Calculated properties

At the MS1 level, Sn3Si5 (space group P-43m) (remark: doubtful) shows an effective mass of electrons of 0.19 m0. At the PBEsol level, InBSb2 (space group P-4m2) (-2% uniaxial strain along [100]) (remark: without LO-TO splitting) shows a maximum zone-center phonon frequency (no LO-TO splitting) of 497 cm^-1. At the r²SCAN level, tetragonal Mg₂Zn₃O₅ (space group I4/mmm, #139) shows an atomic volume of 9.6 Å³/atom. According to PBEsol, tetragonal PtZn₂Ga (space group P4/mmm, #123) has a product of resistivity and electron mean free path in the ab plane of 11.48 10⁻¹⁶ Ω m², a ρλ along the c-axis of 10.73 10⁻¹⁶ Ω m² and a Poisson's ratio (Voigt–Reuss–Hill average) of 0.376. At the r²SCAN level, triclinic GaPOTeSe₂ (space group P1, #1) shows an εs of 8.8. According to PBEsol, WTi3N4 (space group P3m1) has a ΔEf of -1.14 eV per atom. According to PBEsol, Rb2GaScO4 (space group P2/m) has a ΔEf of -2.17 eV per atom. As measured, Zr2N2S (P63/mmc) has an optical gap of 2.9 eV (film, nanostructure, 99 nm, ellipsometry). According to r²SCAN, alpha-Zr₂N₂S (-2.4% uniaxial strain along [0001]) has a calculated bandgap energy of 0.93 eV. According to HSEsol, tetragonal NbCu₂ (space group I4/mmm, #139) (on the lattice of NbNi2) has a DOS near EF (about ±0.2 eV) of 0.371 states/eV per atom and an average Fermi velocity of 5.979 10⁵ m/s. According to r²SCAN, Ti2PdCu (space group P4/mmm) has a ΔEf of -0.27 eV per atom. According to PBEsol, trigonal CaZn₇O₈ (space group P3m1, #156) has an atomic volume of 12.3 Å³/atom. At the HSE06 level, rhombohedral Na₈SF₆ (space group R3̄, #148) (remark: without LO-TO splitting) shows a maximum zone-center phonon frequency (no LO-TO splitting) of 316 cm^-1. According to HSE06, trigonal BaIrSiO₆ (space group P312, #149) has a Hill-averaged shear modulus GH of 51.00 GPa, a polycrystalline Young's modulus (Hill) of 133.8 GPa, an elastic stiffness constant C11 of 246.9 GPa, an elastic stiffness constant C12 of 114.5 GPa, an elastic stiffness constant C13 of 60.17 GPa and an elastic stiffness constant C33 of 152.4 GPa. At the LDA level, tetragonal Hf₂TaCN₂ (space group I4/mmm, #139) shows a DOS near EF (about ±0.2 eV) of 0.267 states/eV per atom. At the r²SCAN level, tetragonal TaTi₂Mo₅ (space group I4/mmm, #139) shows a mass per unit volume of 9.883 g/cm^3, a mean distance to the closest neighbouring atom of 2.736 angstrom, an a-axis lattice constant of 4.471 angstrom, a lattice constant c of 12.72 angstrom and an average of the 8 shortest interatomic distances from the Ti site of 2.752 angstrom. According to PBEsol, trigonal CaNi₂InZn₂ (space group P3̄m1, #164) has an atomic volume of 17.0 Å³/atom. According to vdW-DF3-opt2, monoclinic KNaN₂Cl (space group C2/m, #12) has an atomic volume of 19.7 Å³/atom. At the RPA@r2SCAN level, orthorhombic AuLi (space group Pmma, #51) (remark: doubtful: it includes the strain energy of another functional's geometry) shows a ΔEf of -0.47 eV per atom. In the lab, LiCrO2 (R-3m) shows a volume of 8.76 Å³/atom (diffraction). According to PET-OMat-S (machine-learned potential), layered lithium chromium oxide has an atomic volume of 9.2 Å³/atom. According to HISS, tetragonal CaAu₂Sn₂ (space group I4/mmm, #139) has a calculated bandgap energy of 0.00 eV. According to HSE06, triclinic Ga₆N₂P₂SbAs (space group P1, #1) has a calculated bandgap energy of 0.00 eV. According to HSE06, tetragonal KZn₄Sb₃ (space group P4/mmm, #123) (remark: without LO-TO splitting) has a maximum zone-center phonon frequency (no LO-TO splitting) of 191 cm^-1. According to r²SCAN, Ti4C3 (space group C2/m) (on the lattice of V4C3) has a DOS near EF (about ±0.2 eV) of 0.291 states/eV per atom. According to PBEsol, monoclinic BaAu₂Bi₂ (space group P2₁/m, #11) has a mass per unit volume of 11.26 g/cm^3, a mean distance to the closest neighbouring atom of 2.943 angstrom, an a-axis lattice constant of 5.070 angstrom, a cell parameter along the b axis of 4.843 angstrom, a lattice constant c of 11.40 angstrom and a β (conventional cell) of 91.67 deg. At the PET-OMAD-S (machine-learned potential) level, tetragonal WRh₂Al (space group P4/mmm, #123) (remark: without LO-TO splitting) shows a maximum zone-center phonon frequency (no LO-TO splitting) of 336 cm^-1. In experiments on CaMoO4 (I41/a), the band gap is 4.5 eV (tetragonal scheelite, single crystal, optical absorption). At the PBEsol0+SOC level, scheelite-type CaMoO4 (space group I41/a) shows a calculated bandgap energy of 5.62 eV. At the PBEsol+D3(BJ) level, tetragonal AlBN₂ (space group P4̄m2, #115) (+1.5% shear strain between [100] and [001]) shows a calculated bandgap energy of 2.93 eV. According to r²SCAN, rhombohedral BaCaPBr (space group R3m, #160) has a mass per unit volume of 3.718 g/cm^3, a mean distance to the closest neighbouring atom of 3.051 angstrom, an a-axis lattice constant of 4.455 angstrom, a lattice constant c of 22.47 angstrom and an average of the 6 shortest interatomic distances from the Br site of 3.379 angstrom. According to r²SCAN, tetragonal Na₂SrSnS₄ (space group I4̄2m, #121) has a ΔEf of -1.36 eV per atom. According to r2SCAN+rVV10+SOC, monoclinic Cs₂ThCl₄IBr (space group Cm, #8) has an atomic volume of 36.2 Å³/atom. According to PET-OMat-S (machine-learned potential), SbGa2Al3As6 (space group P3m1) has a ΔEf of -0.26 eV per atom. According to PET-MAD-S 1.6 (machine-learned potential), monoclinic Mg₂Se₃S (space group Pm, #6) (remark: doubtful: the cell is unstable against strain in DFT) has a bulk modulus B0 of 54 GPa.